Simulation summary

[MACE-MPA-0 (machine-learned potential)] Rh2LaSiP [I4mm, tetragonal]: volume = 17.2 A^3/atom
[PET-OMAD-S (machine-learned potential)] ordered MgHfPt2Sb0.5As1.5 [C2, monoclinic]: volume = 19.5 A^3/atom
[DFT (PBEsol)] barium vanadium oxide BaVO3 [R-3m, rhombohedral] (remark: doubtful): volume = 11.9 A^3/atom
[PET-OMat-S (machine-learned potential)] NbMo3Co3 intermetallic [P-6m2, hexagonal]: volume = 13.7 A^3/atom
[rVV10] tantalum tin platinum selenide TaSn2PtSe8 [Pm, monoclinic]: volume = 25.7 A^3/atom
[HSE06 hybrid DFT] Rb2CuTaSe4 [Fddd]: volume = 32.4 A^3/atom [lab value: volume = 31.01 Å³/atom (diffraction)]
[DFT (PBEsol)] niobium nickel phosphide Nb4NiP [P4/mcc, tetragonal]: volume = 15.3 A^3/atom
[DFT (PBEsol)] lanthanum zinc germanide LaZn3Ge [Fmm2, orthorhombic]: volume = 18.7 A^3/atom
[DFT (PBEsol)] lanthanum cobalt germanide La3Co2Ge4 [C2/m, monoclinic]: volume = 20.4 A^3/atom
[DFT (PBEsol)] Al2InGaP3Sb [Amm2]: volume = 23.5 A^3/atom
[HSE06 hybrid DFT] TiCoGe [Cmc21]: volume = 13.6 A^3/atom
[r2SCAN+D3(BJ)] NbPtS2Se2 [Pm]: volume = 20.6 A^3/atom
[rigid-ion Morse (force field)] ordered Ba0.25Sr0.25Ca0.5Zr0.5Ti0.5O3 [R3m, rhombohedral]: volume = 13.1 A^3/atom
[EAM (force field)] Co2Pt5Ni3 [C2/m]: volume = 12.7 A^3/atom
[DFT (PBEsol)] H4NF [P-43m, cubic]: volume = 5.6 A^3/atom [lab value: H4NF (P63mc): volume = 10.17 Å³/atom (diffraction)]
[r2SCAN meta-GGA] ordered In0.5Al0.5Se [C2/m, monoclinic]: volume = 29.3 A^3/atom
[DFT-LDA] potassium rubidium bromide K5RbBr6 [Cm, monoclinic]: volume = 33.4 A^3/atom
[PET-OMat-S (machine-learned potential)] BaCoGe [P4/nmm]: volume = 27.2 A^3/atom
[r2SCAN meta-GGA] Ba3Mg3CuAu2 intermetallic [P-62m, hexagonal]: volume = 29.3 A^3/atom
[DFT (PBEsol)] W3P2N [P-62c]: volume = 13.0 A^3/atom
[DFT (PBEsol)] HgGeSe [P21/m, monoclinic]: volume = 23.3 A^3/atom
[HSE06 hybrid DFT] Ni4In2SnBi5 intermetallic [P-42m, tetragonal]: volume = 22.3 A^3/atom
[DFT (PBEsol)] Sr2Ca4La intermetallic [P3m1, trigonal]: volume = 42.4 A^3/atom
[r2SCAN meta-GGA] Y2MnAsO8 [I-4m2]: volume = 13.1 A^3/atom